Simulation summary

MgAl2CGe in P3m1, at 3 GPa by BLYP -> volume 16.0 A^3/atom
GaCdInO4 in R3m by r²SCAN -> volume 12.7 A^3/atom
diamond cubic Si in Fd-3m, at 3 GPa by GGA-PBE -> volume 19.8 A^3/atom; vs experiment: Si (Fd-3m) at ambient pressure: volume = 20.02 Å³/atom (300 K, diffraction)
Sc2InAlN4 in P4/mmm by GGA-PBE -> volume 11.3 A^3/atom
WMoSe4 in Pmma by PBE+D3(BJ) -> volume 19.8 A^3/atom
Al4AsPS3 in P-6m2 by GGA-PBEsol -> volume 19.1 A^3/atom
TiZn in P-6m2 by GGA-PBEsol -> volume 15.0 A^3/atom
CuGaAsCl in I212121 by LDA -> volume 20.9 A^3/atom
HfTaC2 in P2/m, +2.4% uniaxial strain along [100] by vdW-DF -> volume 12.3 A^3/atom
Cs2NaAuCl6 in I4/mmm, -1.2% biaxial strain in the (110) plane by GGA-PBE -> volume 32.0 A^3/atom
HfZrTi2O8 in C222, -1% biaxial strain in the (100) plane by GGA-PBE -> volume 12.9 A^3/atom
ScAuC in P6_3mc by GGA-PBE -> volume 15.3 A^3/atom
Mg7SeTe6 in R-3m, +2.4% biaxial strain in the (0001) plane by PET-OMat-S+D3(BJ) (machine-learned potential) -> volume 25.4 A^3/atom
WTiS3Se in P3m1 by GFN1-xTB (tight binding) -> volume 17.3 A^3/atom
SrCaVO4 in I4mm by CHGNet 0.3.0 (machine-learned potential) -> volume 13.1 A^3/atom
NaCeO2 in I4_1/amd by GGA-PBE -> volume 15.9 A^3/atom
TiSi in Cmmm by optB86b-vdW -> volume 14.4 A^3/atom
W2V2S3Se5 in P3m1 by PBE+D3(BJ) -> volume 18.5 A^3/atom
ZrN in P6_3/mmc by PET-OMat-S (machine-learned potential) -> volume 12.6 A^3/atom; vs experiment: ZrN (Fm-3m): volume = 11.99 Å³/atom (diffraction)
SrTiO3 in Amm2, at 1.5 GPa by PET-MAD-S 1.6+D3(BJ) (machine-learned potential) -> volume 11.7 A^3/atom; vs experiment: SrTiO3 (Pm-3m) at ambient pressure: volume = 11.91 Å³/atom (diffraction)
B2 MgAg by GGA-PBEsol -> volume 17.7 A^3/atom; vs experiment: volume = 18.00 Å³/atom (diffraction)
PtLi4 in Im-3m by GGA-PBEsol -> volume 19.2 A^3/atom
gamma-Ca2SiO4 in Pnma by rigid-ion Morse (force field) -> volume 13.9 A^3/atom; vs experiment: volume = 13.72 Å³/atom (diffraction)
Pb2TeS in Cm by r²SCAN -> volume 31.8 A^3/atom